Simulation summary

At the r²SCAN+rVV10 level, BaTcCl₆ [I4̄] shows a volume per atom of 27 Å3/atom.

According to DFT (r2SCAN), Rb₂LiInF₆ [Fm3̄m] has an electronic contribution to the dielectric constant from r2SCAN of 2.17.

At the DFT-PBE level, Sc₆RuPd₂ [P6̄2m] shows a formation energy of -0.5 eV per atom.

At the DFT (r2SCAN) level, GeSi₂O₆ [I2₁2₁2₁] shows a density ρ of 2.75 g/cm^3, an E_hull (compound itself excluded from the hull) of 36 meV per atom and an E_coh of 5.95 eV per atom.

According to DFT (r2SCAN), Nb₃B₄H₄ [Cmmm] (no spin) has a volume per atom of 9 Å3/atom.

According to DFT (r2SCAN), EuSiF6 [R-3] has a density ρ of 4.48 g/cm^3, an E_hull (compound itself excluded from the hull) of 35 meV per atom and an E_coh of 5.23 eV per atom.

According to DFT (r2SCAN), Sr2CaTeO6 [C2/m] has a density ρ of 5.23 g/cm^3, an E_hull (compound itself excluded from the hull) of 6 meV per atom and an E_coh of 5.11 eV per atom.

At the DFT (r2SCAN) level, KTi₄As₅ [P6̄m2] shows a magnetic moment of 0.0 μ_B/atom.

According to r²SCAN+rVV10, KCuTe₂ [I4̄m2] has a shear modulus G of 19 GPa and a Young's modulus of elasticity of 48 GPa.

At the DFT-PBE level, Cs₄AuTlSn₃ [Cc] shows a formation energy of -0.3 eV per atom.

According to r²SCAN+U, CoMoCl₅ [C2/m] has a largest site-resolved magnetic moment of 2.65 μ_B, a volume magnetization μ_0M of 0.00 T and an energy change from FM to the most stable non-FM ordering of -8 meV per magnetic atom.

According to r²SCAN+rVV10, TaSCl [P31m] has an E_coh of 5.54 eV per atom.

At the DFT (r2SCAN) level, LaPtIn₄ [Cmcm] shows a density ρ of 9.10 g/cm^3, an E_hull (compound itself excluded from the hull) of -18 meV per atom, an E_coh of 3.90 eV per atom and a total DOS at the Fermi energy of 0.31 per eV per atom.

According to r²SCAN+U, CoO₂ [Pnnm] has a volume per atom of 8 Å3/atom. Experiment gives CoO2 (Cm) a volume of 10.12 Å³/atom (diffraction).

According to r²SCAN+rVV10, Li2PtO6H6 [P-31m] has a density ρ of 5.23 g/cm^3, an E_hull (compound itself excluded from the hull) of 122 meV per atom and an E_coh of 3.84 eV per atom.

According to DFT (r2SCAN), Cs2LiRuO4 [Cmc21] has a density ρ of 4.67 g/cm^3 and an E_coh of 4.08 eV per atom.

At the r²SCAN+rVV10 level, NaHgO [I4/mmm] shows a volume per atom of 17 Å3/atom.

According to r²SCAN+rVV10, PbLuCuS₃ [Cmcm] has a magnetic moment of 0.0 μ_B/atom.

According to DFT (r2SCAN), MnPt(CN)₃ [C2/m] has a magnetic moment of 0.0 μ_B/atom.

At the r²SCAN+U level, Mn₂TiIrO₆ [R3] shows a largest site-resolved magnetic moment of 4.01 μ_B, a volume magnetization μ_0M of 0.96 T and an abs(P(E_F)) of 100 %.

According to DFT (r2SCAN), Hf2Ti3S2 [C2/m] (remark: the magnetic order is undecided) has a magnetic moment of 0.1 μ_B/atom.

At the DFT-PBE level, Dy₂SF₄ [Immm] shows a formation energy of -3.5 eV per atom.

At the rev-vdW-DF2 level, CsTaI₆ [R3̄] shows a magnetic moment of 0.0 μ_B/atom.

According to DFT (r2SCAN), LaPtAl₂ [Cmcm] has a density ρ of 7.53 g/cm^3, an E_hull (compound itself excluded from the hull) of -20 meV per atom, an E_coh of 5.22 eV per atom and a total DOS at the Fermi energy of 0.41 per eV per atom.